Computed values

With MACE-MPA-0 (machine-learned potential), we obtain for NbVF6 (space group I4/mmm, tetragonal) (ε_biax = +1% in the (110) plane) a volume per atom of 17.4 Å3/atom.
In experiments on C5H4N2O3S2 (P-1), the volume is 11.38 Å³/atom (293 K, diffraction). Calculations on C5H4N2O3S2 (space group P-1) with r2SCAN+D3(BJ) yield a volume per atom of 10.8 Å3/atom.
Calculations on AsSbSTe2 (space group Cm, monoclinic) with PET-OMat-S (machine-learned potential) (remark: doubtful: it relaxed to a cell whose proportions differ from the given one's by over 8%) yield a volume per atom of 29.9 Å3/atom.
With PBEsol, we obtain for FeNi8Ag2 (space group C2/m, monoclinic) a volume per atom of 11.6 Å3/atom.